Simulation summary

## Bi2ScAlO6 (R3), +1.5% biaxial strain in the (0001) plane, other dimensions held
N12 results
average high-frequency dielectric constant: 5.650
n_∞ (orientational average): 2.377
birefringence Δn (n_e − n_o): -0.078

## RuTiAl (I4mm)
PBEsol+SOC results
net magnetic moment μ: 0.25 Bohr magnetons per atom

## In3Al2P4Sb (R3m)
PET-OMAD-S (machine-learned potential) results
lowest zone-center optical phonon frequency (negative if imaginary): 31.47 cm-1

## digallium pentatelluride (I4/m)
DFT (PBEsol) results
calculated bandgap: 0.73 eV
experimental value: Ga2Te5 (I4/m): smallest direct gap = 1.36 eV (film, optical absorption corrected for scattering)

## ScPtP (F-43m)
WC results
calculated lowest direct bandgap: 0.214 eV

## CaCdAl4 (F-43m)
PET-OMAD-S (machine-learned potential) results
remark: without LO-TO splitting
maximum zone-center phonon frequency (no LO-TO splitting): 375 cm-1

## Ga3TeSe2 (Cm), -0.5% biaxial strain in the (001) plane
PET-OMAD-S+D3(BJ) (machine-learned potential) results
lowest zone-center optical phonon frequency (negative if imaginary): 43.52 cm-1

## RuAl3 (P42/mnm)
hybrid DFT (HSE06) results
calculated bandgap: 0.52 eV